Simulation summary

| crystal | symmetry | case | expt. | method | remark | result |
|---|---|---|---|---|---|---|
| cubic caesium antimonide | - | uniaxially strained by -2% along [110] | - | GGA-PBE | - | energy relative to the unstrained cell 0.656 meV/atom; uniaxial stress, positive in tension -0.195 GPa |
| MoGeSi | I4mm | +1.5% uniaxial strain along [001] | - | MACE-MPA-0 (machine-learned potential) | - | volume 14.6 Å³ per atom |
| Mg2Cd2SSeTe2 | Pmm2 | - | - | GGA-PBEsol | - | calculated band gap 1.04 eV |
| MnFeGe$_{2}$ | P6/mmm, No. 191 | biaxially strained by -0.5% in the (0001) plane | - | LDA | - | lattice constant a 4.872 Å; lattice constant c 7.897 Å; density 7.858 g/cm³; mean distance to the nearest neighbour 2.424 Å; shortest distance from Ge to its first shell of neighbours 2.419 Å; longest distance from Ge to its first shell of neighbours 2.436 Å |
| Pb$_{5}$Hf$_{4}$ZrO$_{15}$ | Cmm2, No. 35 | biaxially strained by -1% in the (001) plane | - | GGA-PBE | - | volume 14.6 Å³ per atom |
| RuCoB$_{2}$ | P2$_{1}$/m, No. 11 | - | - | GGA-PBE | - | density of states within about 0.2 eV of the Fermi level 0.859 states/eV per atom |
| Cs$_{2}$KCrO$_{3}$ | P2$_{1}$3, No. 198 | - | - | PBE+U | - | formation energy -1.70 eV per atom |
| Hf$_{3}$Ru$_{3}$BiAsP | P$\bar{6}$, No. 174 | - | - | PET-OMat-S (machine-learned potential) | - | volume 17.4 Å³ per atom |
| RuIrGeSi | P4mm | +1% biaxial strain in the (001) plane, other dimensions held | - | GGA-PBEsol | without LO-TO splitting | highest zone-center phonon 381 cm⁻¹ |
| La$_{2}$GaAlO$_{6}$ | P4/mmm, No. 123 | - | - | PET-OMat-S (machine-learned potential) | - | volume 11.5 Å³ per atom |
| cubic perovskite lanthanum aluminum oxide | - | - | LaAlO3 (rhombohedral perovskite, R-3c): bulk modulus 177 GPa (XRD) | PET-OMat-S (machine-learned potential) | - | bulk modulus 192 GPa |
| RuAl$_{2}$ | I4/mmm, No. 139 | - | - | PET-OMat-S (machine-learned potential) | - | bulk modulus 167 GPa |
| WCrO6 | P21 | - | - | GGA-PBEsol | - | lattice constant a 3.921 Å; lattice constant b 7.528 Å; lattice constant c 7.021 Å; density 5.318 g/cm³; mean distance to the nearest neighbour 1.714 Å; β of the conventional cell 90.01 ° |
| CaCu$_{2}$Ge$_{2}$ | I4/mmm, No. 139 | - | - | GGA-PBE | - | volume 17.9 Å³ per atom |
| Fe$_{2}$RuNi | R$\bar{3}$m, No. 166 | - | - | vdW-DF-cx | - | density of states within about 0.2 eV of the Fermi level 1.196 states/eV per atom; mean Fermi velocity 2.890 10⁵ m/s; spin polarisation near the Fermi level -17.20 %; largest spin moment on one atom 2.091 μB |
| ordered P$_{2}$Se$_{0.5}$S$_{2.5}$ | Cm, No. 8 | 0.5 GPa | - | LDA | - | calculated band gap 0.00 eV |